Calculated properties

formula  space group  theory  result  experimental value
wurtzite aluminium nitride  -  hybrid DFT (HSE06)  calculated direct band gap 5.60 eV  band gap = 6.02 eV (298 K, direct)
monoclinic Cd₂Zn₂Te₃Se  No. 5  hybrid DFT (HSE06)  calculated direct band gap 1.76 eV  -
triclinic TaIBr₄  No. 2  hybrid DFT (HSE06)  calculated direct band gap 2.60 eV  -
tetradymite-type Sb2Te2Se  R-3m  hybrid DFT (HSE06)  calculated direct band gap 0.21 eV  band gap = 0.34 eV (296 K, optical transmission)
orthorhombic PbLu₂S₄ (lead lutetium sulfide)  No. 62  hybrid DFT (HSE06)  calculated direct band gap 3.13 eV  -
monoclinic C₆Te₂F₁₂  No. 14  hybrid DFT (HSE06)  calculated direct band gap 3.01 eV  -
triclinic TlSnSe₃ (thallium tin selenide)  No. 2  hybrid DFT (HSE06)  calculated direct band gap 1.60 eV  -
orthorhombic lithium cyanide  No. 62  r2SCANh  calculated direct band gap 7.05 eV; crystal density 1.05 g/cm^3; signed distance to the hull of all other phases (positive above) 304 meV/atom  density = 1.0755 g/cm³ (orthorhombic)